Calculated properties

According to DFT-r2SCAN, epsilon1-Cu₃Ge (Pmmn) has a shear modulus G of 52 GPa and a Young's modulus E of 140 GPa.
According to DFT-r2SCAN, C2 Mn1 U1 (P4/nmm) has a shear modulus G of 116.5 GPa and a Young's modulus E of 274 GPa.
At the DFT-r2SCAN level, K3Bi3Ti4V2O18 (P2) shows a highest magnetic moment on any atom of 0.68 μB, a spontaneous magnetization of 0.00 T and an energy by which FM order is favored over the best competing order of -3 meV per magnetic atom.
According to r²SCAN+rVV10, Al5 Ni2 Te2 (P3̄m1) has a crystallographic density Dx of 4.75 g cm⁻³, an E_compound − E_competing phases of 90 meV per atom, a cohesive energy of the solid of 4.18 eV per atom and a total density of states (TDOS) at EF of 0.28 per eV per atom.
At the r²SCAN+rVV10 level, Ba1 S4 Sn1 Zn1 (Ama2) shows a crystallographic density Dx of 4.01 g cm⁻³, an E_compound − E_competing phases of 17 meV per atom and a cohesive energy of the solid of 4.05 eV per atom. Measurements on Ba1 S4 Sn1 Zn1 (orthorhombic, Fdd2) find a density of 4.019 g/cm³ (calculated from X-ray cell).
At the DFT-r2SCAN level, the (102) surface of LuNiC2 (Amm2) (no spin) shows a specific surface energy of 1.80 J/m2.
At the optB86b-vdW level, La1 Sb1 Te3 (R3m) shows a crystallographic density Dx of 6.05 g cm⁻³ and an E_compound − E_competing phases of 137 meV per atom.
At the r²SCAN+rVV10 level, Bi3 Sm1(1 1 1) (Pm3̄m) shows a WF of 4.15 eV.
According to r²SCAN+rVV10, As2 Mg1 Zn1 (Pca2₁) has a volume of 20.7 A^3/atom.
At the r²SCAN, with independent particles level, Sc2NiRu (Fm-3m) (gap: HSE06, wavelength: 365, period: 100, width: 30, height: 150) shows a thin-film refractive index (n) at λ = 365 nm of 3.37 and a film extinction coefficient at 365 nm of 2.07.
At the r²SCAN+rVV10 level, tetragonal CsAuCl3 perovskite (I4/mmm) shows a shear modulus G of 9 GPa and a Young's modulus E of 24 GPa.
According to r²SCAN+U, NaFePtO4 (P21/c) (remark: without scattering by spins) has a κph,a (300 K, r2SCAN+U BTE) of 10.30 W/m·K, a lattice contribution to the thermal conductivity along b at room temperature (Peierls–Boltzmann equation, r2SCAN with a Hubbard U correction) of 7.82 W/m·K, a phonon thermal conductivity in the c direction at room temperature from the BTE with r2SCAN+U force constants of 6.94 W/m·K, a phonon thermal conductivity κph in the direction where it is highest, from the Boltzmann equation with r2SCAN+U at room temperature of 10.34 W/m·K and an average lattice thermal conductivity of the isotopically pure crystal at room temperature (BTE, r2SCAN+U) of 8.37 W/m·K.
According to r²SCAN+rVV10, Cs2 In2 O3 (R32) has a highest AO figure of merit for longitudinal acoustic waves of 31.68 10⁻¹⁵ s³/kg, a maximum Brillouin figure of merit n⁷p²/(ρv) of 232.4 10⁻⁹ m² s/kg, a pressure derivative of the average refractive index (dn/dP) of -5.44 10⁻³ per GPa and a maximum stress-optic constant C of 21.1 per TPa.
At the DFT-r2SCAN level, Ac3 Be4 Nd1 O10(1 0 1̄) (P1) (remark: perhaps lowered by a distortion) shows a specific surface energy of 1.38 J/m2.
According to r²SCAN+U, with independent particles, Cu1 O4 Pd3 (Cmmm) has a film extinction coefficient at 365 nm of 1.69 and a thin-film refractive index (n) at λ = 365 nm of 2.30.
According to DFT-r2SCAN, C1 Mg1 Sc3 (Pm3̄m) has a volume of 19.6 A^3/atom.
According to r²SCAN+rVV10, Ge1 Li1 Mg4 Pd4 Sb3 (R3m) has a crystallographic density Dx of 6.55 g cm⁻³, an E_compound − E_competing phases of 36 meV per atom, a cohesive energy of the solid of 3.62 eV per atom and a total density of states (TDOS) at EF of 0.35 per eV per atom.
At the DFT-r2SCAN level, In1 O6 Sn1 Ta1 (P321) shows a shear modulus G of 77 GPa and a Young's modulus E of 203 GPa.
At the DFT-r2SCAN level, F3 Li3 Mg1 Ni1 O2(0 0 1) (I4mm) shows a specific surface energy of 0.45 J/m2.
According to r²SCAN+rVV10, Br2 F8 Li1 Mo2 Na1 O2 (P1̄) has a total magnetic moment per atom of 0.00 μ_B/atom.
At the DFT-r2SCAN level, CuC5O2N2H3Br (Pmc21) shows a smallest eigenvalue of the plasma frequency tensor of 0.03 eV, a ratio of the two largest principal plasma energies (smaller/larger) of 0.86, a solar-weighted absorptance of a planar surface of 85 %, a T_vis (daylight, 10 nm thick film) of 89 %, a plasmonic FOM (−Re ε/Im ε) at 633 nm of 0.00 and an optical reflectance for 633 nm light of 11 %.
At the DFT-HSE06 level, CdSiO3 (P21/c) shows a calculated energy band gap of 4.44 eV. As measured, CdSiO3 (P21/c) has a band gap of 5.1 eV (powder, 10 K, synchrotron UV-VUV luminescence excitation edge).
At the DFT-r2SCAN level, Ge1 Li2 Se3 (Pmmn) shows a crystallographic density Dx of 3.52 g cm⁻³, an E_compound − E_competing phases of 74 meV per atom and a cohesive energy of the solid of 3.27 eV per atom.
According to vdW-DF3-opt2, Sc1 Te3 (Cmcm) has a volume of 27.8 A^3/atom.
According to r²SCAN+rVV10, Be3 Se2 Te1(1 3 2) (Imm2) has a specific surface energy of 0.63 J/m2.
At the r²SCAN, for the best-conducting or the mean polarisation level, Al3 Cr1 N32 Zr24 (I4/mmm) shows a lowest plasmon energy for the most conductive or the average polarisation of 1.94 eV.
According to DFT-HSE06, La3InO6 (Cmc21) has a maximum phonon frequency ω_max at Γ (HSE06, no NAC) of 596 cm^-1, a band strength A of the most intense infrared absorption with the HSE06 hybrid functional of 1783 km/mol per formula unit, a volume-normalized sum of all IR mode intensities calculated with HSE06 of 49.51 km/mol per Å³, a fraction of the total IR intensity in the strongest line (HSE06) of 22 % and a wavenumber of the most intense infrared band calculated with HSE06 of 250 cm^-1.
At the DFT-r2SCAN level, Au6 Lu1 Y2(1 1 2) (I4/mmm) (remark: perhaps lowered by a distortion) shows a specific surface energy of 1.12 J/m2.
According to DFT-r2SCAN, Cs3Ge (P1) has a formation energy from the elements of -0.13 eV per atom.
At the r²SCAN+U level, O4 Si1 V2 (Pmma) shows a highest magnetic moment on any atom of 2.18 μB, a spontaneous magnetization of 0.00 T and an energy by which FM order is favored over the best competing order of -295 meV per magnetic atom.
At the DFT-r2SCAN level, Ca1 Ni1 O3(1 1 2) (Cmcm) (spin polarisation off) shows a specific surface energy of 1.72 J/m2.
At the a learned potential, on a structure that the potential relaxed and DFT didn't level, MgB6 (P4mm) shows a V_MLIP (MLIP-relaxed geometry, not DFT-relaxed) of 10.17 A^3/atom, an E_f (MLIP energy and geometry, not DFT-relaxed) of -0.048 eV per atom and a machine-learned force field energy above the hull of competing phases (MLFF-optimised geometry, not optimised by DFT) of 108 meV per atom.